Simulation summary

MnFeSi2 [P21, No. 4], neutral interstitial H atom, 32-atom cell by r²SCAN → density of states within about 0.4 eV of the Fermi level 0.506 states/eV per atom, spin polarisation near the Fermi level -54.93 %, net spin moment of the cell 24 μB, largest spin moment on one atom 2.079 μB
SrMg5 [P6/mmm, No. 191], neutral interstitial H atom, 72-atom cell by GGA-PBEsol → density of states within about 0.4 eV of the Fermi level 0.572 states/eV per atom
Sn7Ge2Si7 [P2, No. 3] by r2SCAN+SOC → density of states within about 0.4 eV of the Fermi level 0.036 states/eV per atom
Heusler MnRu2Sb by GGA-PBEsol → density of states within about 0.4 eV of the Fermi level 0.570 states/eV per atom, spin polarisation near the Fermi level 90.25 %, largest spin moment on one atom 3.425 μB, magnetocrystalline anisotropy (positive for an easy axis) 0.000 meV/atom, magnetocrystalline anisotropy per volume (positive for an easy axis) 0.000 MJ/m³, orbital moment of the most magnetic element 0.035 μB [experimental value: ordered moment 4.4 μB (for Mn, neutron diffraction)]
ScCu9In2 [C2/m, No. 12], neutral In vacancy defect, 36-atom cell by r2SCAN+rVV10+SOC → density of states within about 0.4 eV of the Fermi level 0.444 states/eV per atom
Nb3TiC2Ge2 [P3m1, No. 156], Zr-for-Ti substitution, 1 in 4 by HSE06 → density of states within about 0.4 eV of the Fermi level 0.361 states/eV per atom
titanium(II) sulfide [P-6m2, No. 187], Sn-for-Ti substitution, 1 in 18 by WC → density of states within about 0.4 eV of the Fermi level 0.396 states/eV per atom
6H-BaRuO3 [P63/mmc], Y substituting for Ba (site 1 of 2), 1 in 6 by r²SCAN → density of states within about 0.4 eV of the Fermi level 0.606 states/eV per atom
SrCaPtAl [R3m, No. 160], Au-for-Pt substitution, 25% Au by r²SCAN → density of states within about 0.4 eV of the Fermi level 0.759 states/eV per atom
Pd2B [Pnnm, No. 58], Zn-for-Pd substitution, 1 in 16 by OFR2 → density of states within about 0.4 eV of the Fermi level 0.249 states/eV per atom
Hf3Zr3AlBi2 [P-62m, No. 189], neutral Zr on the Bi site, 27-atom cell by HSE12s → density of states within about 0.4 eV of the Fermi level 0.482 states/eV per atom
cubic GdCu5, Mn-for-Cu substitution (6-fold site), 1 in 20 by GGA-PBEsol → density of states within about 0.4 eV of the Fermi level 0.497 states/eV per atom, spin polarisation near the Fermi level -12.08 %, net spin moment of the cell 31.74 μB, largest spin moment on one atom 6.811 μB
Zr2Ti3N5 [Immm], neutral Ti-on-Zr antisite, 50-atom cell by GGA-PBEsol → density of states within about 0.4 eV of the Fermi level 0.416 states/eV per atom
Si4CGe3 [P-4m2, No. 115], Sn-for-Ge substitution (site 1 of 2), 1 in 12 by r2SCAN+SOC → density of states within about 0.4 eV of the Fermi level 0.082 states/eV per atom
Y2Ni4GeSb3 [P-4m2, No. 115], Sn-for-Sb substitution (4-fold site), 1 in 12 by HSE06 → density of states within about 0.4 eV of the Fermi level 0.352 states/eV per atom
Ca2Pd [P31m, No. 157], Ag-for-Pd substitution (site 2 of 2), 1 in 9 by r²SCAN → density of states within about 0.4 eV of the Fermi level 0.488 states/eV per atom
Hf2VIn [P4/mmm, No. 123], Ta-for-vanadium substitution, 1 in 8 by GGA-PBEsol → density of states within about 0.4 eV of the Fermi level 1.087 states/eV per atom
ScPd7P2 [I4/mmm, No. 139], Co-for-Pd substitution (10-fold site), 1 in 35 by GGA-PBEsol → density of states within about 0.4 eV of the Fermi level 0.367 states/eV per atom
YScSn [P4/nmm, No. 129], neutral Sn on the Sc site, 24-atom cell by GGA-PBEsol → density of states within about 0.4 eV of the Fermi level 1.046 states/eV per atom
CaRh4P3 [P4/mmm, No. 123], neutral Rh vacancy defect, 32-atom cell by SCAN+rVV10 → density of states within about 0.4 eV of the Fermi level 0.366 states/eV per atom
Sr2MgGa3Sn4 [P-4m2, No. 115], neutral Mg on the Sr site, 30-atom cell by r2SCAN+SOC → density of states within about 0.4 eV of the Fermi level 0.344 states/eV per atom
Zn2ScAs2 [P-3m1, No. 164] by r2SCAN+D3(BJ) → density of states within about 0.4 eV of the Fermi level 0.416 states/eV per atom
Ta8VCr3Fe4 [P4/mmm, No. 123] by r²SCAN → density of states within about 0.4 eV of the Fermi level 0.733 states/eV per atom, spin polarisation near the Fermi level 2.77 %, largest spin moment on one atom 1.509 μB
ZrRh5Si [P4/mmm], neutral Rh-on-Si antisite, 28-atom cell by GGA-PBEsol → density of states within about 0.4 eV of the Fermi level 0.991 states/eV per atom